First-principles data

formula, symmetry, theory, result, measured
Ba2CuO2Cl, R-3m, r2SCAN+rVV10, volume 24.6 Å³ per atom, volume = 24.99 Å³/atom (diffraction)
Y5GaSe5, C2/m, r2SCANh, density 5.15 g/cm³; energy above competing phases 21 meV/atom, -
Ag2CdSiO4, Pc, r²SCAN, shear modulus 12 GPa; Young's modulus 33 GPa, -
Pr7CrNb8O32, C2, r²SCAN, energy of formation -3.27 eV per atom, -